Calculated properties

compound & space group & theory & cell volume per atom [Å^3/atom] & expt. \\
\hline
ordered Si0.5Sn0.375Ge0.125 & Fmm2 & PET-OMat-S (machine-learned potential) & 26.1 & - \\
Ge2ScGaTe5 & P3m1 & LDA & 26.5 & - \\
ordered Ta1.5Nb0.5O5 & Pm & PBE & 17.8 & - \\
molybdenum mononitride & P6_3/mmc & PBE & 10.1 & MoN (P63mc): volume = 10.01 Å³/atom (diffraction) \\
rock salt europium(II) oxide & - & PET-OMat-S (machine-learned potential) & 16.4 & volume = 17.01 Å³/atom (diffraction) \\
NiFe3Lu2B4C2 & C222 & PET-OMat-S (machine-learned potential) & 10.7 & - \\
zinc blende cadmium selenide & F-43m & bond-order (force field) & 27.6 & CdSe (P63mc): volume = 28.05 Å³/atom (diffraction) \\
CuAu-ordered AlGaAs2 & P-4m2 & PBE & 23.8 & - \\
ordered Sn0.5Si0.5O2 & Cmmm & PBEsol & 10.0 & - \\
SnTiSr2O6 & I4/m & revPBE & 13.4 & - \\
VTiGe2 & Pmm2 & PBEsol & 14.8 & - \\
Zn4S2SeTe & Pm & Stillinger-Weber (force field) & 22.9 & - \\
NiTiGe2 & Pmn2_1 & MACE-MPA-0 (machine-learned potential) & 14.8 & - \\
Ag4Na2S3 & C2/m & PET-OMAD-S (machine-learned potential) & 19.6 & - \\
InGaN2 & P-4m2 & PET-OMat-S (machine-learned potential) & 13.8 & - \\
monoclinic cobalt monogermanide & - & SevenNet-0 (machine-learned potential) & 13.3 & - \\
ordered Sc0.75Al0.25N & C2/m & LDA & 10.2 & - \\
Pt5Ru2Ge2Si2 & P3m1 & PBEsol & 15.4 & - \\
ordered Ga0.5Al0.5Sb0.75As0.25 & Fmm2 & PBE & 28.4 & - \\
PbCdMg10 & P-62m & PBEsol & 22.5 & - \\
CsRbGa2S4 & C2 & PBE & 31.9 & - \\
HfTi2 & C2/m & MACE-MPA-0 (machine-learned potential) & 18.8 & - \\
NiPdFeMn & P4mm & SevenNet-0 (machine-learned potential) & 13.0 & - \\
fcc gold & - & PBEsol & 17.0 & volume = 16.96 Å³/atom (diffraction) \\